Calculations on Fe5Zn (P4/mmm, no. 123) with DFT-r2SCAN yield a net magnetic moment of 2.14 μB/atom.

With BLYP, we obtain for Ag2NiSiTe4 (I-42m) (remark: doubtful: it includes the strain energy of another functional's geometry) a formation energy of 0.04 eV/atom.

With EV93, we obtain for YbI2 (Pnnm) (+5.4% shear strain between [001] and [100]) an onset of strong absorption (10 per μm) of 5.037 eV, a reflectance at 589 nm of 11.31 %, a refractive index at 589 nm of 2.014, an extinction coefficient at 589 nm of 0.000, a refractive index at 193 nm of 2.391 and an extinction coefficient at 193 nm of 1.594.

Calculations on Ba2IrO4 (P4/mmm) with DFT-HSE06 (remark: doubtful: differences from other cells or methods may come from unequal k-meshes, smearings or other settings) yield a largest spin moment on one atom of 1.278 μB. Experimentally, Ba2IrO4 (I4/mmm) has an ordered moment of 0.34 μB (for Ir, muon spin rotation).

Calculations on NaLi2CrO4 (I-42m, no. 121) (under 7.5 GPa) with TASK yield a density of states within about 0.2 eV of the Fermi level of 0.503 states/eV per atom, a spin polarisation near the Fermi level of 100 % and a largest spin moment on one atom of 1.112 μB.

Calculations on LuIrAl (P-62m, no. 189) with DFT-r2SCAN yield a density of states within about 0.2 eV of the Fermi level of 0.582 states/eV per atom.

Calculations on RhNi2Cu2Al5 (P4mm, no. 99) ((001) in-plane biaxial strain of +0.5%) with SevenNet-l3i5 (machine-learned potential) yield a volume of 12.9 Å³/atom.

Calculations on Ag4Cu3Al (I4/mmm, no. 139) with DFT-r2SCAN yield a density of states within about 0.2 eV of the Fermi level of 0.284 states/eV per atom, a shear modulus (Hill average) of 33.35 GPa, a Young's modulus (Hill average) of 91.81 GPa, an elastic constant C11 of 146.0 GPa, an elastic constant C12 of 114.2 GPa and an elastic constant C13 of 115.7 GPa.

Calculations on C10H10F6ClN2P (C2/m) with r²SCAN+rVV10+SOC (remark: doubtful) yield a mean electron effective mass of 3.28 m_e.

Calculations on C16H10ZnN4O2 (P-1, no. 2) (+2.4% axial strain in the [100] direction) with HSE06+D3 yield a longest distance from H to its first shell of neighbours of 1.086 Å and a mean transverse strain of -0.851 %.

With v2-sregTM, we obtain for Ta2CrFe (P42/mmc, no. 131) a density of states within about 0.4 eV of the Fermi level of 0.691 states/eV per atom, a spin polarisation near the Fermi level of 26.28 % and a largest spin moment on one atom of 0.749 μB.

With DFT-PBEsol, we obtain for Ti3Fe2Pd (P4/mmm, no. 123) a bulk modulus of 193 GPa.

Calculations on Co2Pd3Pt3 (Fmmm, no. 69) with DFT (LDA) (remark: not the ground state) yield a net magnetic moment of 0.00 μB/atom.

With DFT-PBEsol, we obtain for PbHg3Te4 (Cm, no. 8) a density of 7.318 g/cm³, a mean distance to the nearest neighbour of 2.862 Å, a lattice constant a of 13.36 Å, a lattice constant b of 9.612 Å, a lattice constant c of 4.663 Å and a β of the conventional cell of 90.35 °.

With PET-MAD-S 1.6 (machine-learned potential), we obtain for ScPt2Cd (P4/mmm) a volume of 17.2 Å³/atom.

Calculations on ZrTaSnS6 (Cm) with r²SCAN+D3(BJ) yield a volume of 21.9 Å³/atom.

Calculations on Au2InSn (Pmmn, no. 59) (starting from the Pmmn structure) with MACE-MPA-0 (machine-learned potential) yield a volume of 23.6 Å³/atom.

Calculations on C20H8N2S4 (P21/c, no. 14) (under 1 GPa) with r²SCAN+rVV10 yield a calculated band gap of 2.05 eV.

Calculations on Ga3BP4 (I-42m, no. 121) (ordered variant in I-42m) with PET-OMAD-S (machine-learned potential) yield a shear modulus (Hill average) of 55.82 GPa, a Young's modulus (Hill average) of 139.9 GPa, a highest zone-centre vibration of the computed cell of 627.6 cm⁻¹, an energy relative to the P-4m2 order of -52.10 meV/atom, a Poisson's ratio (Hill average) of 0.254 and a Vickers hardness (empirical estimate) of 8.428 GPa.

Calculations on SrCuSe2 (Cmcm, no. 63) ((001) in-plane biaxial strain of -1.2%) with PBEsol+DMFT yield a largest lasting moment of a d shell in the paramagnet of 0.000 μB, a largest instantaneous moment of a d shell of 0.426 μB and a mass enhancement of the quasiparticles of 1.006.

Calculations on TiPt2S2Se4 (Cm, no. 8) with HSE06+D3 yield a shortest distance from S to its first shell of neighbours of 2.314 Å and a longest distance from S to its first shell of neighbours of 2.463 Å.

Calculations on Ti2Mn2Pt2AlGe (P-4m2, no. 115) with PET-OMat-S (machine-learned potential) yield a volume of 13.9 Å³/atom.

Calculations on BaSBr (C2/m, no. 12) with DFT-HSE06 yield a mean distance from the Br site to its 4 nearest neighbours of 3.257 Å.

With MACE-MPA-0+D3(BJ) (machine-learned potential), we obtain for In2Se5 (Cc, no. 9) (-3% axial strain in the [100] direction) an energy relative to the unstrained cell of 3.790 meV/atom and a uniaxial stress, positive in tension of -1.479 GPa.